Simulation summary

monoclinic MnFeCo3Ni3 (C2/m, monoclinic) by PBEsol+DMFT → largest lasting moment of a d shell in the paramagnet 2.919 μB, largest instantaneous moment of a d shell 3.243 μB
CO2 (I-42d) by DFT (LDA) → shear modulus (Hill average) 130.9 GPa, Young's modulus (Hill average) 309.0 GPa, elastic constant C11 327.8 GPa, elastic constant C12 -14.55 GPa, elastic constant C13 139.0 GPa [lab value: CO2 (solid, Pa-3): Young's modulus 13.12 GPa (80 K)]
ZnS (P3m1) by MACE-MPA-0 (machine-learned potential) → volume 20.2 Å³ per atom [lab value: ZnS (P63mc): volume 19.81 Å³/atom (diffraction)]
monoclinic C2H6N4Se2 (P2_1/c, monoclinic) by DFT (LDA) → calculated smallest direct gap 1.333 eV
orthorhombic Zn2SnPbAs4 (Ama2, orthorhombic) by DFT-PBEsol → formation energy -0.05 eV per atom
cubic MnRhCoGe (F-43m, cubic) by DFT (LDA) → bulk modulus 237 GPa
tetragonal GdMn2Si2 (I4/mmm, tetragonal), -0.8% (001) biaxial strain by PBEsol+SOC → density of states within about 0.2 eV of the Fermi level 0.535 states/eV per atom, largest spin moment on one atom 6.722 μB, largest orbital moment on one atom, in size 0.025 μB
orthorhombic PtCo4Ni3 (Pmm2, orthorhombic), (010) biaxial strain, ε_∥ = +2%, ε_⊥ = 0 by PET-OMat-S (machine-learned potential) → energy relative to the unstrained cell 11.11 meV/atom, mean in-plane stress, positive in tension 7.565 GPa
CuInI4 (C2/m), at 8 GPa by DFT (LDA) → volume 25.8 Å³ per atom
orthorhombic V2CuGe (Ama2, orthorhombic) by SevenNet-0 (machine-learned potential) → volume 13.4 Å³ per atom
γ-TiAl by PET-OMAD-S (machine-learned potential) → elastic constant C44 109.6 GPa, Poisson's ratio (Hill average) 0.255, longitudinal speed of sound in a polycrystal 6.952 km/s, transverse speed of sound in a polycrystal 3.987 km/s, elastic Debye temperature 525.7 K [lab value: TiAl (γ, P4/mmm): Poisson's ratio 0.238]
Ag4Ir5 (I4/mmm) by DFT-r2SCAN → formation energy 0.10 eV per atom
orthorhombic CsAlTe2 (Immm, orthorhombic) by DFT-r2SCAN → formation energy -1.00 eV per atom
Sn4SSeTe2 (C2/m) by SevenNet-0 (machine-learned potential) → lowest optical phonon at the zone centre (negative if imaginary) -64.92 cm⁻¹
monoclinic GaAl5P4Sb2 (Cm, monoclinic) by DFT (LDA) (remark: doubtful) → mean electron effective mass 0.34 electron masses
orthorhombic Al2SnO5 (Pnnm, orthorhombic) by SevenNet-0+D3(BJ) (machine-learned potential) → formation energy -2.41 eV per atom
Rb2UO4 (I4/mmm) by r2SCAN+D3(BJ) (remark: without LO-TO splitting) → highest zone-center phonon frequency 678 cm⁻¹
trigonal PoAsBr (P3m1, trigonal) by vdW-DF-cx → formation energy -0.45 eV per atom
tetragonal CuPt4Ni3 (I4/mmm, tetragonal) by DFT-PBEsol → lowest optical phonon at the zone centre (negative if imaginary) 81.37 cm⁻¹
tetragonal Rb3TcO4 (I-42m, tetragonal), +2% axial strain along [100] at fixed cross-section by DFT-PBEsol (remark: doubtful) → hole mass (harmonic mean over directions) 5.151 m_e
monoclinic Sc8C2N2Se3S (C2/m, monoclinic), -3% (001) biaxial strain by DFT-r2SCAN → longest distance from N to its first shell of neighbours 2.311 Å, strain normal to the (001) plane 1.630 %
triclinic CaCu2In2S5 (P1, triclinic) by PET-OMAD-S (machine-learned potential) (remark: without LO-TO splitting) → highest zone-center phonon frequency 349 cm⁻¹
hexagonal YAgAl (P-6m2, hexagonal) by PET-OMat-S (machine-learned potential) → bulk modulus 70 GPa
LiIr2AuO6 (R3) by DFT (LDA) → density of states within about 0.2 eV of the Fermi level 0.624 states/eV per atom
cubic Ru7Ni (Fm-3m, cubic) by SevenNet-0 (machine-learned potential) → formation energy 0.10 eV per atom
tetragonal TiNi4Ge5 (P4/mmm, tetragonal) by PET-OMat-S (machine-learned potential) → elastic constant C11 153.4 GPa, elastic constant C12 93.54 GPa, elastic constant C13 111.0 GPa, elastic constant C33 129.3 GPa, elastic constant C44 -31.69 GPa
monoclinic Ga2AlP3 (Cm, monoclinic), +2% (010) biaxial strain by DFT-r2SCAN → volume 20.9 Å³ per atom
Li2CdTe2 (P21/m), at 0.5 GPa by GW (G0W0@HSE06) → calculated smallest direct gap 1.794 eV
orthorhombic ZrSnTe4 (Cmc2_1, orthorhombic), external pressure of 1.5 GPa by DFT-HSE06 → calculated band gap 0.51 eV
Nb3GeO6 (P6322), +1.6% biaxial strain in the (0001) plane by optPBE-vdW → calculated band gap 0.00 eV
cubic BaPbO3 (Pm-3m) by DFT-HSE06 → volume 15.6 Å³ per atom [lab value: BaPbO3 (C2/m): volume 15.47 Å³/atom (diffraction)]
monoclinic C4H7I2NS2 (Cc, monoclinic) by PET-MAD-S 1.6 (machine-learned potential) → volume 15.8 Å³ per atom [lab value: volume 15.58 Å³/atom (293 K, diffraction)]